Hg2 S1 Se1 Te2 Zn2 in P3m1, ε = +3% along [0001], all other strain components zero | PBEsol | strain energy 7.128 meV atom⁻¹ | σ (uniaxial, tension positive) 2.817 GPa
Fe1 Mo3 N4 in P2/m, ε = +3% along [010], all other strain components zero | MACE-MPA-0 (machine-learned potential) | strain energy 13.15 meV atom⁻¹ | σ (uniaxial, tension positive) 13.84 GPa
vanadium dioxide, 2D slab, in the WO<sub>2</sub> lattice | SevenNet-l3i5 (machine-learned potential) (remark: without LO-TO splitting) | ω<sub>max</sub>(Γ) 615 cm-1
Hg1 Se1 Sn1 Te1 in Pmm2, -3% uniaxial strain parallel to [001] | MACE-MPA-0 (machine-learned potential) | average volume per atom 30.4 Å³ per atom
CdZnTe2 in P3m1, +1.5% biaxial strain in the (0001) plane | bond-order (force field) | strain energy 3.952 meV atom⁻¹ | average in-plane stress (tensile positive) 1.304 GPa
Al3 As2 Sb1 in P3m1 | PBE | shear sound speed (polycrystalline) 3.073 km s⁻¹ | Debye temperature Θ<sub>D</sub> from the average sound velocity 343.8 K
wurtzite MgTe in P63mc, -0.75% biaxial strain in the (0001) plane | PBE (remark: without LO-TO splitting) | ω<sub>max</sub>(Γ) 259 cm-1
Hf1 K1 La1 O6 Ti1 in F-43m, under 6 GPa | PET-OMAD-S (machine-learned potential) | average volume per atom 12.3 Å³ per atom
ordered Ge<sub>1.5</sub>Si<sub>1.5</sub>N<sub>4</sub> in Pm | PET-OMat-S (machine-learned potential) | average volume per atom 11.6 Å³ per atom
Nb2 Pd1 Si4 Zr1 in Pm | PBEsol | D<sub>calc</sub> 6.659 g cm⁻³ | mean nearest-neighbour (NN) spacing 2.510 Å | lattice parameter along the a axis 5.154 Å | lattice constant b 3.735 Å | lattice parameter c 6.447 Å | interaxial angle β in the conventional cell 95.05 deg
InAlPBi in R3m | r2SCAN (remark: doubtful) | electronic DOS in a window of about ±0.2 eV centered on the Fermi energy 0.013 states/eV per atom
GeSi5 in I-4m2, -2.25% biaxial strain in the (001) plane | PBE | average volume per atom 20.4 Å³ per atom
Ba1 Eu1 Si4 in Pnma | PBE+U | average volume per atom 26.8 Å³ per atom
As6 Ga1 In6 P1 in R3m | PBEsol | average volume per atom 27.1 Å³ per atom
Ga4 Ge1 in R-3m | MACE-MPA-0 (machine-learned potential) | ΔE<sub>f</sub> 0.13 eV/atom
CoNi3Al8 in P4/mmm | LDA | ΔE<sub>f</sub> -0.45 eV/atom
BaCaTi2O6 in Pm, at 4 GPa | rigid-ion Morse (force field) (remark: doubtful) | average volume per atom 11.8 Å³ per atom
ordered Ta<sub>0.5</sub>Nb<sub>0.5</sub>N in P4/mmm | PET-OMat-S (machine-learned potential) | elastic stiffness c44 17.21 GPa | Poisson's ratio from the Hill-averaged bulk and shear moduli 0.395
ordered AlP<sub>0.875</sub>As<sub>0.125</sub> in R3 | GFN1-xTB (tight binding) | arithmetic mean of the Voigt and Reuss shear moduli 35.95 GPa | E<sub>Hill</sub> 91.21 GPa | elastic stiffness c11 112.3 GPa | elastic stiffness c12 38.91 GPa | elastic stiffness c13 43.78 GPa | elastic stiffness c33 113.8 GPa
Ca1 O6 Sr1 Zr2 in Imm2 | SevenNet-l3i5+D3(BJ) (machine-learned potential) | average volume per atom 13.7 Å³ per atom
α-Sn in Fd-3m | PBE | bulk elastic modulus 36 GPa; vs measured: bulk modulus = 43 GPa (diamond cubic (alpha))
3C-silicon carbide in F-43m | r2SCAN | theoretical Vickers hardness (H<sub>v</sub>, empirical model) 30.88 GPa | shear sound speed (polycrystalline) 7.965 km s⁻¹ | Debye temperature Θ<sub>D</sub> from the average sound velocity 1196 K; vs measured: Vickers hardness = 26 GPa (β), Debye temperature = 1200 K (3C); SiC (phase not stated): transverse speed of sound = 7220 m/s (ceramic, sintered, high density plate, ultrasound)
Ge2 Si2 Ti1 V1 in F222, in the HfTiGe<sub>2</sub>Si<sub>2</sub> lattice | PBEsol | mean nearest-neighbour (NN) spacing 2.630 Å | average nearest-neighbor distance at the 10-coordinate V site 2.775 Å
Nb1 S1 Se1 in R3m, +1.6% equibiaxial strain in (0001), other strain components zero | LDA | electronic DOS in a window of about ±0.2 eV centered on the Fermi energy 0.942 states/eV per atom | average Fermi velocity 2.205 10⁵ m/s
Fe1 P2 S6 V1 in C2, +2% equibiaxial strain in (001), other strain components zero | r2SCAN+rVV10 | net magnetic moment μ 0.10 μ_B/atom
Ag4 Cu1 Pd1 Sn2 in Pm, biaxial ε<sub>∥</sub> = -1.5%, (001) plane | PBEsol | d<sub>max</sub> from Sn to its first coordination shell 3.041 Å | perpendicular strain ε<sub>⊥</sub> along the (001) normal 2.207 %
Mo1 S2 Se2 Ta1 in P3m1, under 3 GPa | LDA | electronic DOS in a window of about ±0.2 eV centered on the Fermi energy 0.439 states/eV per atom
TaNbMo2P4 in Imm2 | PET-OMat-S (machine-learned potential) | lowest q = 0 optical phonon frequency ν<sub>opt</sub> (minus sign if imaginary) 155.9 cm-1
Al1 As3 Ga2 in Imm2, biaxial ε<sub>∥</sub> = +1%, (001) plane | LDA | strain energy 1.627 meV atom⁻¹ | average in-plane stress (tensile positive) 1.155 GPa
Bi1 Sb1 Te3, 2D slab, uniaxially strained in-plane by -1.5%, normal to a shortest lattice vector | TPSS | computed lowest direct band-gap energy E<sub>dir</sub> 1.039 eV
Sc2O3 in R3m, +2.4% uniaxial strain along [11-20] | GW (G₀W₀@PBE) | computed energy gap 4.87 eV; vs measured: unstrained Sc2O3 (cubic, Ia-3): band gap = 6.0 eV
AuRuC2O6 in R-3 | r2SCAN | electronic DOS in a window of about ±0.2 eV centered on the Fermi energy 0.266 states/eV per atom | spin polarization near E<sub>F</sub> -95.01 % | largest local spin magnetic moment μ<sub>spin</sub> 0.722 μ_B